{"compound": "OsAsSb", "space_group": "Pmn2_1", "method": "r²SCAN", "remark": "without LO-TO splitting", "highest optical phonon frequency at Γ [1/cm]": 286}
{"compound": "LuZr3Al8", "space_group": "P3m1", "method": "HSE06", "formation energy from the elements [eV/atom]": -0.6}
{"compound": "Fe6InPb5", "space_group": "Imm2", "method": "HISS", "net spin moment [μ_B/atom]": 1.4}
{"compound": "AlNbO4", "space_group": "F-43m", "method": "PBEsol", "formation energy from the elements [eV/atom]": -2.8}
{"compound": "ordered W0.5Mo0.5TiC2", "space_group": "R3m", "method": "HSE06", "density of states N(E) averaged over approximately EF ± 0.2 eV [states/eV per atom]": 0.291}
{"compound": "BaCuBSe3", "space_group": "C2/m", "system": "at 6 GPa", "method": "HSE06", "calculated smallest valence-to-conduction band gap at the same k-point [eV]": 1.375}
{"compound": "Cs2MoBr5", "space_group": "P4/mmm", "method": "PBEsol", "remark": "not the ground state", "lowest q = 0 optical phonon frequency ν_opt (minus sign if imaginary) [1/cm]": -40.77}
{"compound": "Zn2SiO4-II", "system": "at 6 GPa", "observed": "Zn2SiO4 (willemite, R-3) at ambient pressure: band gap 5.4 eV", "method": "DD-r2SCANH", "calculated bandgap energy [eV]": 6.7}
{"compound": "ordered K0.25Rb0.75ClF", "space_group": "Amm2", "system": "+5.4% shear strain between [001] and [100]", "method": "mBJ", "calculated smallest valence-to-conduction band gap at the same k-point [eV]": 4.345}
{"compound": "Hf3ZrCN3", "space_group": "P4/mmm", "method": "r2SCAN+D3(BJ)-ATM+SOC", "density of states N(E) averaged over approximately EF ± 0.2 eV [states/eV per atom]": 0.272}
{"compound": "Y2O3", "space_group": "C2/m", "system": "on the lattice of Nd2O3", "method": "r²SCAN", "highest Gamma-point phonon wavenumber of the calculated cell [1/cm]": 536.8}
{"compound": "BaGa", "space_group": "R-3m", "system": "-1.5% uniaxial strain along [11-20]", "method": "HSE06", "calculated bandgap energy [eV]": 0.0}
{"compound": "Ga3SbN3As", "space_group": "P3m1", "method": "r²SCAN", "density of states N(E) averaged over approximately EF ± 0.2 eV [states/eV per atom]": 0.219}
{"compound": "RbFeS2", "space_group": "C2/c", "method": "GAM", "calculated bandgap energy [eV]": 0.9}
{"compound": "Hg4LaCd", "space_group": "P4/mmm", "method": "HSE06", "average volume per atom [Å³ per atom]": 25}
{"compound": "NaLiTeO4", "space_group": "I-4", "system": "+1.6% uniaxial strain along [110]", "method": "B3LYP", "average volume per atom [Å³ per atom]": 17}
{"compound": "ordered Mg0.5Hg0.5S", "space_group": "I-42d", "method": "HSE06", "average volume per atom [Å³ per atom]": 24}
{"compound": "LiScSn2O6", "space_group": "R3", "method": "MGGAC", "conduction-band effective mass [m_e]": 0.42}
{"compound": "Li2S", "space_group": "Pnma", "system": "-1.5% biaxial strain in the (100) plane", "observed": "unstrained Li2S (Fm-3m): volume 15.62 Å³/atom (diffraction)", "method": "r2SCAN+D3(BJ)", "average volume per atom [Å³ per atom]": 14}
{"compound": "V2Mo3", "space_group": "R-3m", "method": "r²SCAN", "ρ × λ parallel to the c axis [10⁻¹⁶ Ω m²]": 8.859}
{"compound": "MoNiGa", "space_group": "I4mm", "method": "r²SCAN", "lowest q = 0 optical phonon frequency ν_opt (minus sign if imaginary) [1/cm]": 155.8}
{"compound": "Ni3Sn4", "space_group": "C2/m", "observed": "volume 17.86 Å³/atom (diffraction)", "method": "HSE06", "average volume per atom [Å³ per atom]": 18}
{"compound": "ordered Zr0.25Ti0.75S1.75Se0.25", "space_group": "P3m1", "method": "r2SCAN+rVV10", "ρ_calc [g cm⁻³]": 3.627, "average nearest-neighbor distance [Å]": 2.469, "a [Å]": 3.499, "unit cell dimension c [Å]": 23.24, "average of the 6 shortest interatomic distances from the Ti site [Å]": 2.458}
{"compound": "Ta3Pt", "space_group": "Pm-3n", "method": "PET-MAD-S 1.6 (machine-learned potential)", "formation energy from the elements [eV/atom]": -0.4}
{"compound": "SrMgO2", "space_group": "P4/nmm", "method": "GW (G₀W₀@r2SCAN)", "calculated smallest valence-to-conduction band gap at the same k-point [eV]": 5.659}
{"compound": "MnPtBr6", "space_group": "R-3", "method": "PBEsol", "incompressibility [GPa]": 31}
{"compound": "Cu2ThBr6", "space_group": "P-31m", "method": "MACE-MPA-0+D3(BJ) (machine-learned potential)", "average volume per atom [Å³ per atom]": 27}
{"compound": "Y2GeBrCl", "space_group": "C2/m", "method": "HSE06+D3(BJ)", "calculated bandgap energy [eV]": 0.4}
{"compound": "Cr2Ni3Pt3", "space_group": "Fmmm", "method": "rev-vdW-DF2", "remark": "doubtful: it includes the strain energy of another functional's geometry", "alloy formation enthalpy from the Pm-3m parent compounds CrPt3 and CrNi3 [meV/atom]": -26.8}
{"compound": "InSiCN", "space_group": "P3m1", "method": "HSE06", "conduction-band effective mass [m_e]": 0.25}
{"compound": "Fe3CoNi2", "space_group": "P4/mmm", "method": "MACE-MPA-0 (machine-learned potential)", "C44 [GPa]": 102.3, "VRH Poisson's ratio": 0.326, "longitudinal wave velocity of the polycrystalline aggregate [km/s]": 5.428, "shear sound speed (polycrystalline) [km/s]": 2.758, "θD^el [K]": 408.0}
{"compound": "Mg3SSe2", "space_group": "Immm", "method": "TM", "formation energy from the elements [eV/atom]": -1.4}